Calculated properties

Crystal	Symmetry	Theory	Remark	Result	experiment
BaPbV2O6	I4mm	r2SCAN+U	-	maximum local magnetic moment 0.71 μB; magnetisation μ0M 0.00 T; magnetic energy difference ΔE = E_other − EFM (lowest-energy other order) -25 meV per magnetic atom	-
CuC2O4·2H2O	C2/m	r2SCAN+rVV10	-	maximum local magnetic moment 0.71 μB; magnetisation μ0M 0.00 T; magnetic energy difference ΔE = E_other − EFM (lowest-energy other order) -46 meV per magnetic atom	-
CaMgMn2Ge2	P4mm	r²SCAN	-	maximum local magnetic moment 3.76 μB; magnetisation μ0M 0.00 T; spin polarization ratio at the Fermi energy (absolute value) 0.0 %; magnetic energy difference ΔE = E_other − EFM (lowest-energy other order) -234.3 meV per magnetic atom	-
CaMn2N2	I4/mmm	r²SCAN	-	maximum local magnetic moment 3.09 μB; magnetisation μ0M 0.00 T; magnetic energy difference ΔE = E_other − EFM (lowest-energy other order) -471 meV per magnetic atom	-
LiFeCrNbO6	R3	r2SCAN+U	-	maximum local magnetic moment 3.91 μB; magnetisation μ0M 0.23 T; magnetic energy difference ΔE = E_other − EFM (lowest-energy other order) -103.3 meV per magnetic atom	-
Mn2BiSb	P6_3/mmc	r²SCAN	-	maximum local magnetic moment 4.15 μB; spin polarization ratio at the Fermi energy (absolute value) 55 %; magnetic energy difference ΔE = E_other − EFM (lowest-energy other order) 57 meV per magnetic atom	-
Sr2MnWO6	P2_1/c	r²SCAN	-	maximum local magnetic moment 4.12 μB; magnetisation μ0M 0.00 T; magnetic energy difference ΔE = E_other − EFM (lowest-energy other order) -20.8 meV per magnetic atom	ordered moment 4.54 μB (for Mn, 2.4 K, neutron powder diffraction)
Ni3Cm4O9	C2/m	r²SCAN	-	maximum local magnetic moment 6.34 μB; magnetisation μ0M 0.00 T; magnetic energy difference ΔE = E_other − EFM (lowest-energy other order) -38 meV per magnetic atom	-
MnSiN2	Pna21	GGA-PBE	-	maximum local magnetic moment 3.61 μB; magnetisation μ0M 0.00 T; magnetic energy difference ΔE = E_other − EFM (lowest-energy other order) -393 meV per magnetic atom	-
Rb2AgF5	P4/mmm	r²SCAN	-	maximum local magnetic moment 0.77 μB; magnetisation μ0M 0.00 T; magnetic energy difference ΔE = E_other − EFM (lowest-energy other order) -67 meV per magnetic atom	-
URe2SiC	Cmcm	r²SCAN	-	maximum local magnetic moment 2.06 μB; magnetisation μ0M 0.00 T; spin polarization ratio at the Fermi energy (absolute value) 0.0 %	-
La4C	Pm-3m	r²SCAN	-	maximum local magnetic moment 0.49 μB; magnetisation μ0M 0.14 T; spin polarization ratio at the Fermi energy (absolute value) 11 %; magnetic energy difference ΔE = E_other − EFM (lowest-energy other order) 24 meV per magnetic atom	-
Mn2Al2Si	P4/nmm	r²SCAN	the magnetic order is undecided	maximum local magnetic moment 2.56 μB; magnetisation μ0M 0.84 T; spin polarization ratio at the Fermi energy (absolute value) 33 %; magnetic energy difference ΔE = E_other − EFM (lowest-energy other order) 4 meV per magnetic atom	-
CrMnAlC	P6_3mc	GGA-PBEsol	-	maximum local magnetic moment 1.53 μB; magnetisation μ0M 0.52 T; spin polarization ratio at the Fermi energy (absolute value) 55 %; magnetic energy difference ΔE = E_other − EFM (lowest-energy other order) 11 meV per magnetic atom	-
GdIr4B5	P-4	r²SCAN	-	maximum local magnetic moment 7.04 μB; magnetisation μ0M 0.00 T; spin polarization ratio at the Fermi energy (absolute value) 0.0 %	-
YNiO3 (yttrium nickelate)	R-3	r2SCAN+U	-	maximum local magnetic moment 1.47 μB; magnetisation μ0M 0.22 T; magnetic energy difference ΔE = E_other − EFM (lowest-energy other order) 27 meV per magnetic atom	YNiO3 (phase not stated): ordered moment 1.4 μB (for Ni, Ni2+ site, expanded octahedra, neutron diffraction)
TiMn2 Laves phase	-	r²SCAN	-	maximum local magnetic moment 2.86 μB; magnetisation μ0M 0.00 T; spin polarization ratio at the Fermi energy (absolute value) 0.0 %	-
NaMnO2 (sodium manganese dioxide)	P2_1/c	r²SCAN	-	maximum local magnetic moment 3.23 μB; magnetisation μ0M 0.00 T; magnetic energy difference ΔE = E_other − EFM (lowest-energy other order) -43 meV per magnetic atom	NaMnO2 (C2/m): ordered moment 2.92 μB (for Mn)
Gd2MoO6	Ccce	r2SCAN+rVV10	-	maximum local magnetic moment 6.84 μB; magnetisation μ0M 0.00 T; magnetic energy difference ΔE = E_other − EFM (lowest-energy other order) -4 meV per magnetic atom	-
Cs2MnBr5	P4/mmm	r2SCAN+U+rVV10	-	maximum local magnetic moment 4.00 μB; magnetisation μ0M 0.00 T; magnetic energy difference ΔE = E_other − EFM (lowest-energy other order) -22 meV per magnetic atom	-
MnCrGeO6	Amm2	r2SCAN+U	the magnetic order is undecided	maximum local magnetic moment 2.59 μB; magnetisation μ0M 0.00 T; spin polarization ratio at the Fermi energy (absolute value) 0.0 %; magnetic energy difference ΔE = E_other − EFM (lowest-energy other order) -7 meV per magnetic atom	-
CuCrS2 (copper chromium disulfide)	R3m	GGA-PBEsol	-	maximum local magnetic moment 2.36 μB; magnetisation μ0M 0.00 T; magnetic energy difference ΔE = E_other − EFM (lowest-energy other order) -56 meV per magnetic atom	ordered moment 2.37 μB (for Cr, by neutron diffraction)
Ti6Mn7H2	C2	r²SCAN	-	maximum local magnetic moment 2.97 μB; magnetisation μ0M 0.32 T; spin polarization ratio at the Fermi energy (absolute value) 9 %	-
Na2FeO4	Cmcm	GGA-PBE	-	maximum local magnetic moment 1.15 μB; magnetisation μ0M 0.00 T; magnetic energy difference ΔE = E_other − EFM (lowest-energy other order) -11 meV per magnetic atom	-